| Compound | Symmetry | System | Method | Remark | Result | observed |
|---|---|---|---|---|---|---|
| C3SiTa2W2 (010) surface | C2/m, no. 12 | 7.7 Å film | HSE06 | - | work function 4.4 eV | - |
| D022 Pd3V | I4/mmm, no. 139 | Pb incorporated on the Pd sublattice (site 1 of 2), 1 in 24 | PBEsol+DMFT | - | largest lasting moment of a d shell in the paramagnet 1.421 μB; largest instantaneous moment of a d shell 2.358 μB | - |
| LiCd2GaSeS3 | Cm | - | PBEsol | - | electron effective mass 0.19 electron masses | - |
| ordered LaSe0.75S1.25 | P1, no. 1 | - | r2SCAN | - | electron effective mass 0.42 electron masses | - |
| CrB-type BTa (100) surface | - | 8.2 Å film | r2SCAN | - | density of states within about 0.2 eV of the Fermi level 0.560 states/eV per atom | - |
| Cd3ZnSSe3 | Amm2 | Sb substituting for Zn, 1 in 4 | PBEsol | - | substitution energy 2.6 eV | - |
| CaMnF6 | C2/m | - | r2SCAN | - | magnetic moment 0.4 μB per atom | - |
| Ba2NiPt (11-20) surface | R3m, no. 160 | 4.3 Å film | LDA | doubtful: it includes the strain energy of another functional's geometry | surface energy 1.0 J/m² | - |
| Sc2SiTe5Y3 | C2/m, no. 12 | - | HSE06 | doubtful: it includes the strain energy of another functional's geometry | formation energy -1.5 eV per atom | - |
| Ir2Rh (10-11) surface | P-3m1, no. 164 | 11.0 Å film | r2SCAN+SOC | - | work function 5.3 eV | - |
| Al4MgY | P-3m1, no. 164 | Sn incorporated on the Mg sublattice, 1 in 6 | r2SCAN | - | lattice constant a 5.538 Å; lattice constant c 8.741 Å; mean distance from the doped site to its 16 nearest neighbours 3.250 Å; change in volume per atom 0.622 % | - |
| Ga2SbAs | Cmmm | - | r2SCAN+D3(BJ) | doubtful: it includes the strain energy of another functional's geometry | energy of mixing from GaAs and GaSb in the P42/mnm structure 17.90 meV/atom | - |
| Ba3O9Sc4 | R-3m, no. 166 | Ti incorporated on the Sc sublattice (site 2 of 2), 1 in 12 | HSEsol | - | theoretical widest gap near the Fermi level 2.998 eV; theoretical gap between filled and empty levels 1.821 eV; net spin moment of the cell 1 μB; largest spin moment on one atom 0.697 μB | - |
| Li3NpO4 | Fmmm, no. 69 | Ag incorporated on the Li sublattice (site 1 of 3), 1 in 12 | LDA+U | doubtful | theoretical widest gap near the Fermi level 1.685 eV | - |
| H4Na2Ni | I4/mmm, no. 139 | neutral vacancy on the Na sublattice, 35-atom cell, from the pure elements | r2SCAN | - | formation energy 1.0 eV | - |
| SbScTi2 (110) surface | Cmcm, no. 63 | 7.8 Å film | PBEsol | - | density of states within about 0.2 eV of the Fermi level 1.291 states/eV per atom | - |
| RbCN5O2 | P1 | Ba substituting for Rb, 1 in 4 | PBEsol | doubtful: it relaxed to a cell whose proportions differ from the given one's by over 8% | substitution energy -2.1 eV | - |
| Ge2MoSi2Ta | Amm2, no. 38 | - | PBEsol | - | volume 15 Å³ per atom | - |
| FeInMn2N | P4/mmm, no. 123 | neutral Fe-on-In antisite, 30-atom cell, from the pure elements | HSE06 | doubtful: it includes the strain energy of another functional's geometry | formation energy -0.7 eV | - |
| Hf2ZrCoCu2Al3 | Amm2 | (010) surface, 5.6 Å film | r2SCAN | - | work function 3.4 eV | - |
| O5Ru2 | C2/m, no. 12 | neutral vacancy on the O sublattice (site 2 of 3), 28-atom cell | PBEsol | - | density of states within about 0.4 eV of the Fermi level 0.513 states/eV per atom | - |
| Cl3In | C2/m, no. 12 | - | r2SCAN+D3(BJ) | - | formation energy -1.4 eV per atom | formation enthalpy -128.4 kcal/mol (298 K) |
| A15 CoV3 | - | Pt incorporated on the Co sublattice, 1 in 8 | HSEsol | - | density of states within about 0.4 eV of the Fermi level 0.606 states/eV per atom | - |
| InO3Y | P63cm, no. 185 | Nb incorporated on the In sublattice, 1 in 6 | B1WC | - | theoretical widest gap near the Fermi level 1.983 eV; theoretical gap between filled and empty levels 1.407 eV | undoped InO3Y (P63cm): band gap 3.8 eV (powder, diffuse reflectance edge) |
| Sn5SSe4 | I4/mmm | (110) surface, 11.8 Å film | HSE06 | - | ionization energy 4.4 eV | - |
| Li2MgS2Se2Zr | P2/m, no. 10 | - | PBEsol | - | bulk modulus 52 GPa | - |
| Ta4AuC2P | P-6m2 | neutral Au-on-Ta antisite (site 1 of 2), 32-atom cell, from the pure elements | r2SCAN | - | formation energy 5.5 eV | - |
| Al2CuPd | P4/mmm, no. 123 | neutral vacancy on the Pd sublattice, 32-atom cell | optB88-vdW | - | density of states within about 0.4 eV of the Fermi level 0.220 states/eV per atom | - |
| BiMoTi2 | P4/mmm, no. 123 | neutral vacancy on the Bi sublattice, 32-atom cell, from the pure elements | PBEsol | - | formation energy 1.2 eV | - |
| Al6Co | P-1, no. 2 | - | PBEsol+DMFT | - | largest lasting moment of a d shell in the paramagnet 0.105 μB; largest instantaneous moment of a d shell 1.312 μB; mass enhancement of the quasiparticles 1.104 | - |
| Zn2GeTe4 | I-42m | (101) surface, 16.0 Å film | HSE06 | - | surface energy 0.2 J/m² | - |
| BeZnSe2 | P-4m2 | I substituting for Se, 1 in 16 | PBEsol | - | substitution energy 2.4 eV | - |